DFT results

| Formula | Symmetry | Functional | Result | lab value |
|---|---|---|---|---|
| FrAlP2S7 | C2 | r²SCAN+rVV10 | effective mass of holes in the b direction 2.8 m₀; m* of holes at 19° from the a-axis 2.9 m₀; hole eff. mass (19° from ab-plane normal) 3.6 m₀ | - |
| PdPt$_2$Ag | R$\bar{3}$m, #166 | DFT (r2SCAN) | modulus of elasticity in shear 63.2 GPa; elastic modulus 172 GPa; ν 0.36; volumetric mass density 16.1 g/cm3; bulk modulus under hydrostatic loading 201 GPa; universal elastic anisotropy index 1.4 | - |
| Ca$_2$GaGe | Amm2, #38 | DFT (r2SCAN) | plasma frequency 2.61 eV; root mean square (RMS) electron velocity on the Fermi surface 5.07 ×10⁵ m/s; ρλ 38.1 ×10⁻¹⁶ Ω m²; minimum plasma frequency 1.27 eV; maximum plasma energy ħω_p 3.99 eV; electrical resistivity times electron mean free path (ρ·λ) for transport along the best axis 16.8 ×10⁻¹⁶ Ω m² | - |
| LaPtAs | P6$_3$/mmc, #194 | DFT (r2SCAN) | (ρλ)_max (worst transport axis) 113 ×10⁻¹⁶ Ω m² | - |
| LiYPt2Ga2 | P-3m1 | DFT (r2SCAN) | ΔH$_f$ -1.0 eV per atom | - |
| La$_3$Mg$_7$Pd$_4$ | C2/m, #12 | DFT (r2SCAN) | reflectance (λ = 450 nm) 53 %; reflectance (λ = 550 nm) 62 %; reflectance (λ = 633 nm) 66 %; reflectance (λ = 650 nm) 66 % | - |
| Na3P3O6N3H3·H2O | C2 | r²SCAN shifted to the HSE06 gap | refractive index at 589 nm at 41° to the c axis 1.58; refractive index at 589 nm for light polarized along b 1.58; 589 nm refractive index along an indicatrix axis inclined at 27° to a 1.61 | - |
| Ag$_4$SbTe$_4$ | C2/m, #12 | r²SCAN+rVV10 | occupied Te 5s band center relative to the Fermi level -11.22 eV; number of electrons in occupied 5p states per Te atom 4.5; occupied Te 5p band center relative to the Fermi level -2.71 eV | - |
| ScZr2Mn | I4/mmm | DFT (r2SCAN) | principal component of the electric field gradient at the scandium site 0.63 ×10²¹ V/m²; η$_Q$(Sc) 0.00; magnitude of the Sc quadrupole coupling constant 3.36 MHz; highest Sc NQR frequency 0.720 MHz; principal component of the electric field gradient at the zirconium site 0.09 ×10²¹ V/m²; η$_Q$(Zr) 0.00 | - |
| Sc$_2$Hf | Cm, #8 | DFT (r2SCAN) | magnetization M 0.0 μB/atom | - |
| MgPtAsO₆ | P-31c, #163 | DFT (r2SCAN) | number of electrons in occupied 5d states per Pt atom 7.4; occupied Pt 5d band center relative to the Fermi level -4.26 eV; number of electrons in occupied 4s states per As atom 0.7; occupied As 4s band center relative to the Fermi level -9.74 eV; number of electrons in occupied 4p states per As atom 1.1; occupied As 4p band center relative to the Fermi level -6.16 eV | - |
| BiICl$_4$ | C2/c, #15 | r²SCAN+rVV10 | principal component of the electric field gradient at the bismuth site 10.5 ×10²¹ V/m²; η$_Q$(Bi) 0.51; magnitude of the Bi quadrupole coupling constant 108 MHz; highest Bi NQR frequency 17.5 MHz; principal component of the electric field gradient at the iodine site 178 ×10²¹ V/m²; η$_Q$(I) 0.02 | - |
| AgTe | C2/m, #12 | r²SCAN+rVV10 | plasma frequency 5.32 eV; root mean square (RMS) electron velocity on the Fermi surface 8.15 ×10⁵ m/s; ρλ 17.1 ×10⁻¹⁶ Ω m²; minimum plasma frequency 1.86 eV; maximum plasma energy ħω_p 8.37 eV; electrical resistivity times electron mean free path (ρ·λ) for transport along the best axis 8.51 ×10⁻¹⁶ Ω m² | - |
| MgPdAu2 | P4/mmm | DFT (r2SCAN) | N(E$_F$) including spin-orbit coupling 0.19 per eV per atom | - |
| CoTi$_4$Te$_8$ | C2/m, #12 | r²SCAN+rVV10 | ΔH$_f$ -0.7 eV per atom | - |
| αII-oxovanadium(V) phosphate | - | r²SCAN+rVV10 shifted to the HSE06 gap | ordinary refractive index at 589 nm 2.17; refractive index n in the crystallographic c direction at λ = 589 nm 2.18 | - |
| BaCu$_3$V$_2$O$_8$(OH)$_2$ | C2/m, #12 | DFT (r2SCAN) | conduction-band effective mass 17.00 m₀ | - |
| Rb$_2$Sr$_2$TeO$_6$ | C2/m, #12 | DFT (r2SCAN) | magnitude of the Sr quadrupole coupling constant 81.2 MHz; highest Sr NQR frequency 13.4 MHz; principal component of the electric field gradient at the tellurium site 1.51 ×10²¹ V/m²; η$_Q$(Te) 0.31 | - |
| La$_2$O$_2$Se (lanthanum oxyselenide) | P$\bar{3}$m1, #164 | DFT (r2SCAN) | number of electrons in occupied 5d states per La atom 1.3; band center ε_5d − E$_{VBM}$ of occupied La states -2.58 eV; number of electrons in occupied 4f states per La atom 0.2; band center ε_4f − E$_{VBM}$ of occupied La states -1.75 eV; number of electrons in occupied 2p states per O atom 4.7; band center ε_2p − E$_{VBM}$ of occupied O states -2.49 eV | - |
| CaIr$_4$Si$_2$ | P4$_2$/mnm, #136 | DFT (r2SCAN) | Bader partial charge averaged over Ca sites 1.41 e; Bader partial charge averaged over Ir sites -0.82 e; Bader partial charge averaged over Si sites 0.93 e | - |
| YAs$_2$O$_4$Cl | P42$_1$2, #90 | DFT (r2SCAN) | computed minimum direct band gap 3.59 eV | - |
| Rb$_2$SrZn$_2$S$_4$ | C2/m, #12 | r²SCAN+rVV10 | magnitude of the Sr quadrupole coupling constant 61.2 MHz; highest Sr NQR frequency 10.2 MHz; principal component of the electric field gradient at the zinc site -4.43 ×10²¹ V/m²; η$_Q$(Zn) 0.21; magnitude of the Zn quadrupole coupling constant 13.1 MHz; highest Zn NQR frequency 3.88 MHz | - |
| TiCuZn$_6$ | P4/mmm, #123 | DFT (r2SCAN) | bulk modulus under hydrostatic loading 112 GPa | - |
| YBr$_2$Cl | C2/m, #12 | r²SCAN+rVV10 shifted to the HSE06 gap | refractive index at 589 nm at 40° to the c axis 1.82; refractive index at 589 nm for light polarized along b 1.85; 589 nm refractive index along an indicatrix axis inclined at 20° to a 1.88 | - |
| SrY$_3$Ru | Pmma, #51 | DFT (r2SCAN) | magnetization M 0.2 μB/atom | - |
| Mg$_3$Ni$_2$In$_7$ | Cmmm, #65 | DFT (r2SCAN) | energy width ΔE of the hyperbolic window 0.00 eV; average interband dielectric loss factor ε″ over the 800–2500 nm band 58 | - |
| Sc$_5$Rh$_4$Zn | P4/mmm, #123 | DFT (r2SCAN) | unscreened Drude plasma frequency ħω_p 4.08 eV; smallest principal Drude plasma energy ħω_p 3.78 eV; lowest bulk plasmon energy 11.98 eV; LSPR quality factor −ε′/ε″ (λ = 633 nm) 0.50; solar absorptivity of the opaque material 41 %; daylight transmission at 10 nm thickness 44 % | - |
| ScNi2Ga3 | P6/mmm | DFT (r2SCAN) | Re ε$_r$ at 633 nm wavelength 6.1; imaginary part of the relative permittivity at 633 nm 17 | - |
| Tl$_3$YSc$_2$Te$_6$ | C2/m, #12 | r²SCAN+rVV10 | electron effective mass m$_n$* (density of states) 4.0 m₀; 300 K effective density of conduction-band states N$_C$ 2e+20 per cm³; energy offset of the second conduction band from the first 0.03 eV; hole effective mass m$_h$* 0.21 m₀; hole DOS effective mass 0.21 m₀; hole effective density of states (Nv) at 300 K 2.4e+18 per cm³ | - |
| Cu$_3$Fe$_2$(SeO$_3$)$_6$ | P2$_1$/c, #14 | r²SCAN+U | mean atomic volume 13 Å³/atom | volume = 13.24 Å³/atom (293 K, diffraction) |
| TaNb$_{12}$Pd$_3$ | Pmmm, #47 | DFT (r2SCAN) | ε$_2$^inter(3 eV) 15; ε$_2$^inter(5 eV) 13 | - |
| Sr$_2$MgRh$_4$Ge$_3$ | P$\bar{4}$m2, #115 | DFT (r2SCAN) | L* 78; a* coordinate in CIELAB color space 4; CIE 1976 b* coordinate -2; CIELAB chroma 5 | - |